DFT results

SnAuCu [I4/mmm, No. 139]; PET-OMat-S (machine-learned potential); volume: 18.7 Å^3/atom
Ag3Pt [Pm-3m, No. 221]; EAM (force field); volume: 15.9 Å^3/atom
Pb2Pd [I4/mcm, No. 140]; DFT-PBE; volume: 24.2 Å^3/atom; vs measured: volume = 22.95 Å³/atom (diffraction)
Zr2HfN2 [P2/m, No. 10]; DFT-r2SCAN; volume: 14.3 Å^3/atom